Computed values

Formula & Space group & Case & experiment & Theory & Result \\
\hline
trigonal Ge3Sc6Sb6As2Te19 & P31m, #157 & intermediate pair & - & rVV10 & cell length a 7.362 Å; c 23.51 Å; minimum distance between the two arsenic atoms 4.250 Å \\
hexagonal magnesium tin oxide (Mg2Sn3O8) & P63mc, #186 & gold on the magnesium site (Au_{Mg}) (4-fold site), 1 out of 4 & - & DFT (r2SCAN) & cell length a 6.303 Å; c 9.453 Å; avg. dopant–NN distance (4 neighbors) 2.212 Å; change in average atomic volume 3.187 % \\
SnSi4C5 & I-4m2 & - & - & DFT (PBEsol) & cell length a 3.174 Å; c 22.57 Å \\
orthorhombic perovskite BaPbO3 & - & - & a = 6.007, b = 8.476, c = 6.063 Å (diffraction, on the paper's own axes); BaPbO3 (perovskite type): density 8.352 g/cm³ (X-ray cell volume) & DFT (r2SCAN) & cell length a 6.053 Å; cell length b 8.546 Å; c 6.128 Å; volumetric mass density 8.225 g cm⁻³; ⟨dNN⟩ 2.278 Å \\